Computed values

| Formula | Symmetry | Case | Functional | Remark | Electron affinity [eV] | observed |
|---|---|---|---|---|---|---|
| Si₂CGe(112̄0) surface | P3m1, trigonal | 6.9 Å thick | DFT (PBE) | - | 4.29 | - |
| Si₃N₄ | - | (0001) thin film, thickness ≈ 7 Å | DFT-LDA | - | 4.36 | - |
| MgCd3O4 | Amm2 | (010) surface, 12.9 Å film | DFT (PBEsol) | - | 5.01 | - |
| α-SnO | - | 2D slab, 1 ML | rev-vdW-DF2 | - | 2.57 | SnO (P4/nmm): electron affinity = 3.8 eV (printed film about 4 nm thick, UPS) |
| Nb₂O₅(010) surface | Pmmn, orthorhombic | 6.4 Å thick | r2SCAN+D3(BJ) | - | 3.76 | Nb2O5 (phase not stated): electron affinity = 4.33 eV |
| RbKCl₂(110) surface | P4/mmm, tetragonal | 13.1 Å thick | HSE06@PBE | - | 1.08 | - |
| zinc-blende GaP(110) surface | F4̄3m, cubic | 17.5 Å thick | DFT (PBE) | - | 4.16 | electron affinity = 3.45 eV (single crystal, (110) face, cleaved surface, approximate preliminary value, photoemission) |
| BiSbSe₃ | Cm, monoclinic | 2D slab, 1 ML | HSE06@PBE | doubtful | 4.73 | - |
| SrF₂(001) surface | Pnma, orthorhombic | 14.8 Å thick | revPBE | - | 1.01 | - |
| α-quartz SiO₂(0001) surface | P3₂21, trigonal | 9.1 Å thick | DFT (PBEsol) | - | 4.69 | SiO2 (phase not stated): electron affinity = 0.9 eV |
| antifluorite Li₂Se(111) surface | - | 17.2 Å thick | DFT (PBEsol) | - | 1.50 | - |
| In₂PAs(110) surface | I4̄2d, tetragonal | 4.2 Å thick | DFT-LDA | - | 3.68 | - |
| emplectite (CuBiS₂) | - | (010)-oriented surface, 3.9 Å thick | DFT (PBEsol) | - | 4.14 | - |
| CaMgSi(001) surface | Pnma, orthorhombic | 16.5 Å thick | HSE06 hybrid DFT | doubtful: the step to a band edge, which was taken from another method's bands, may not hold here | 2.27 | - |
| NaLiNb₂Br₁₂ | Pc, monoclinic | 2D slab, 2-layer stack | PBE+D3(BJ) | doubtful | 5.20 | - |
| 4H-SnS₂ | P6₃mc, hexagonal | 2D slab, 3-layer stack | rSCAN | - | 5.41 | SnS2 (P-3m1): electron affinity = 4.2 eV |
| orthorhombic GeSe | - | 2D slab, 3-layer stack | rev-vdW-DF2 | - | 3.81 | GeSe (Pnma): electron affinity = 4.27 eV (ionisation energy less the band gap) |
| CdZnSeTe(112̄0) surface | R3m, rhombohedral | 4.4 Å thick | WC | - | 3.23 | - |
| KI | - | (001) film, about 11 Å thick | optB88-vdW | - | 1.42 | - |
| HfTiO₄(100) surface | C2/m, monoclinic | 10.3 Å thick | r2SCAN+rVV10 | - | 3.51 | - |
| Cs2SnI6 | Fm-3m | (111) surface, 20.0 Å film | PBEsol+D3(BJ) | - | 5.47 | - |
| MgGeO₃(100) surface | C2/m, monoclinic | 10.7 Å thick | DFT (PBEsol) | - | 4.62 | - |
| Li₃PSe₄(100) surface | I4̄2m, tetragonal | 8.9 Å thick | HSE06 hybrid DFT | - | 3.92 | - |
| Ga₂PAs(112̄0) surface | P3m1, trigonal | 3.9 Å thick | HSE06@PBE | - | 3.50 | - |